Computed values

1. Li2PtP (P-6m2): r²SCAN mean atomic volume 14.7 Å³/atom
2. Br$_{3}$H$_{3}$PdRb$_{2}$ (P31m): r²SCAN mean atomic volume 25.2 Å³/atom
3. O$_{7}$STe$_{2}$ (Pmn2$_{1}$): r2SCAN+rVV10 mean atomic volume 14.2 Å³/atom; vs measured: volume = 14.33 Å³/atom (diffraction)
4. KSc2F7 (Cmmm): HSE06 mean atomic volume 14.1 Å³/atom
5. Li$_{2}$PdZn (Fm-3m): r²SCAN mean atomic volume 13.3 Å³/atom
6. Ru2Ga2Al (I4/mmm): r²SCAN mean atomic volume 13.7 Å³/atom
7. RbLiCl2 (Cmcm, No. 63): r²SCAN mean atomic volume 26.8 Å³/atom
8. I$_{7}$LiZn (P1): r²SCAN mean atomic volume 41.2 Å³/atom
9. AgHgO$_{4}$V (C2): r2SCAN+rVV10 mean atomic volume 13.9 Å³/atom; vs measured: volume = 14.04 Å³/atom (293 K, diffraction)
10. Ag3BrCl2 (P-3m1): r²SCAN mean atomic volume 22.3 Å³/atom
11. LiSrAs (P-6m2): r²SCAN mean atomic volume 24.1 Å³/atom; vs measured: LiSrAs (Pnma): volume = 23.13 Å³/atom (295 K, diffraction)
12. CdP$_{2}$Si chalcopyrite: r2SCAN+rVV10 mean atomic volume 21.0 Å³/atom